First-principles data

We ran HSE06 on orthorhombic LaTiO3 in Pnma and found that its computed band gap is 1.91 eV. Experiment gives LaTiO3 (Pnma) a band gap of 0.1 eV (300 K, optical conductivity).